formula; symmetry; case; functional; remark; volume [Å^3/atom]; experiment
ordered GaSe0.75S0.25; P3m1, #156; +1% biaxial strain in the (0001) plane; SevenNet-0+D3(BJ) (machine-learned potential); -; 24.2; -
Zn3CuO4; C2/m, #12; -1.5% biaxial strain in the (001) plane; LDA; -; 9.3; -
GeSi2; Cm, #8; +1% uniaxial strain along [100]; GFN1-xTB (tight binding); -; 22.9; -
Pt2AlCu9; P4/mmm; -; PBEsol; -; 12.3; -
Hg2CoHf3Y3; Amm2, #38; -1.6% uniaxial strain along [010]; PET-OMat-S (machine-learned potential); -; 23.6; -
HfZrN; Pmn21, #31; -; PBE; -; 15.8; -
MnS; I-4m2, #119; -; PBEsol; -; 19.2; MnS (F-43m): volume = 21.95 Å³/atom (diffraction)
Mg6As2BiSb; Aem2, #39; -; SevenNet-l3i5 (machine-learned potential); -; 27.4; -
Ag2Se; Pn-3m, #224; at 1.5 GPa; MACE-MPA-0 (machine-learned potential); -; 30.2; Ag2Se (P212121) at ambient pressure: volume = 19.86 Å³/atom (290 K, diffraction)
Cu7AgO4; P2/m, #10; -; r2SCAN+rVV10; -; 13.3; -
Zr2MgO5; Cmcm, #63; -; rigid-ion Morse (force field); -; 13.8; -
AlNi6Mn; P4/mmm, #123; -; PBEsol; -; 10.8; -
Cd2ZnF2Br4; Immm, #71; -; r2SCAN; -; 27.6; -
TiCrC2; R-3m; +0.8% biaxial strain in the (11-20) plane; SevenNet-l3i5 (machine-learned potential); -; 9.3; -
HgSbS2; R-3m, #166; -; PBE; -; 23.9; -
Mg3Cd4HgSe8; Pm; -; MACE-MPA-0 (machine-learned potential); -; 29.2; -
B2 TiCo; Pm-3m, #221; -; PBE; -; 13.3; -
CoFe2O4; Fd-3m; -2% biaxial strain in the (001) plane; PBEsol; -; 9.2; -
tetrataenite (FeNi); -; +1% uniaxial strain along [001]; MACE-MPA-0 (machine-learned potential); -; 11.4; unstrained FeNi (P4/mmm): volume = 11.49 Å³/atom (diffraction)
siderite (FeCO3); -; spins ferromagnetic; PBEsol; -; 9.4; FeCO3 (R-3c): volume = 9.75 Å³/atom (diffraction)
Bi3In5; I4/mcm, #140; +1.5% uniaxial strain along [110]; PBE; -; 29.6; -
wurtzite ZnSe; P63mc, #186; -; PBE+D3; -; 22.7; volume = 22.39 Å³/atom (diffraction)
VO2(R); -; -; PET-OMat-S (machine-learned potential); doubtful: it relaxed to a cell whose proportions differ from the given one's by over 8%; 10.3; volume = 9.77 Å³/atom (diffraction)
ordered In0.75Al0.25N; Pmm2, #25; -; RPBE; -; 15.0; -
scheelite-type ZrGeO4; -; -; PBEsol; -; 10.4; volume = 10.41 Å³/atom (diffraction)
1T-PtS2; P-3m1, #164; -; r2SCAN+rVV10; -; 18.7; volume = 18.26 Å³/atom (diffraction)
Ni3PdGeSi3; Pm, #6; -; PBE; -; 13.3; -
spinel Cr2HgS4; -; -2% uniaxial strain along [110]; PBEsol; -; 18.6; -
cubic Laves phase PbAu2; -; -; LDA; -; 20.4; volume = 20.75 Å³/atom (diffraction)
Mo2W; Fmmm, #69; +4.5% uniaxial strain along [001]; EAM (force field); -; 16.1; -
MoZr2N3; Immm, #71; at 12 GPa; PBE; -; 11.0; -
TaLaO4; P-4m2, #115; -; PBEsol; -; 12.3; TaLaO4 (Cmc21): volume = 13.61 Å³/atom (diffraction)